Computed values

compound; space group; system; functional; remark; result; lab value
monoclinic ZnLiNaO2; C2/m, No. 12; Mg substitutional on Li, 1 in 6; r²SCAN; -; "calculated widest gap near the Fermi level 1.863 eV; calculated gap between filled and empty levels 0.000 eV"; -
Ga2Te5; I4/m; Ta substituting for Te (3-fold site), 1 in 20; HSE06; -; "calculated widest gap near the Fermi level 0.492 eV; calculated gap between filled and empty levels 0.492 eV; net spin moment of the cell 1 μB; largest spin moment on one atom 0.535 μB"; Ga2Te5 (I4/m): smallest direct gap = 1.36 eV (film, optical absorption corrected for scattering)
orthorhombic B4N3P; Amm2, No. 38; Se substitutional on P, 1 in 8; PBEsol; -; "calculated widest gap near the Fermi level 0.208 eV; calculated gap between filled and empty levels 0.000 eV"; -
O1-NiO2; P-3m1, No. 164; As substitutional on O, 1 in 18; HSE06+D3(BJ); doubtful: a missing or small moment may come from starting with too little spin, or none; "calculated widest gap near the Fermi level 0.863 eV; calculated gap between filled and empty levels 0.000 eV"; -
monoclinic Ti2HfGeO8; Pm, No. 6; neutral interstitial H, 24-atom cell; r²SCAN; doubtful; calculated widest gap near the Fermi level 3.505 eV; -
α-MoNiO4; -; Cd substitutional on Ni (site 1 of 2), 1 in 4; DD-RSH-CAM; -; "calculated widest gap near the Fermi level 5.053 eV; calculated gap between filled and empty levels 5.053 eV; net spin moment of the cell 6 μB; largest spin moment on one atom 1.838 μB"; undoped MoNiO4 (C2/m): optical gap = 2.81 eV (powder, UV-Vis diffuse reflectance)
Zr2La2O7 pyrochlore; -; C substitutional on O (next to 4 La), 1 in 28; HSE06; doubtful: the run may have ended in a false, metastable or unconverged electronic or spin state; "calculated widest gap near the Fermi level 2.411 eV; calculated gap between filled and empty levels 0.000 eV"; -
monoclinic LaB3O6; C2/c, No. 15; In substitutional on B (3-fold site), 1 in 12; TM; -; "calculated widest gap near the Fermi level 4.199 eV; calculated gap between filled and empty levels 4.199 eV"; -